DFT results

crystal	symmetry	method	result	experiment
Ba$_{4}$AlSi$_{3}$	Amm2, No. 38	r²SCAN	root mean square Fermi velocity 2.72 10⁵ m/s	-
hexagonal La$_{2}$O$_{2}$S	P$\bar{3}$m1, No. 164	HSE	electronic contribution to the dielectric constant 4.61; wavenumber of the softest optical phonon 105 cm^-1; maximum vibrational wavenumber 532 cm^-1	electronic permittivity = 4.67
La2V2C3	C2/m	r²SCAN	net magnetic moment μ 0.00 Bohr magnetons per atom	-
TiBeSi	P6$_{3}$/mmc, No. 194	GGA-PBEsol	temperature coefficient of the phonon-limited resistivity at 300 K 0.43 % per K	-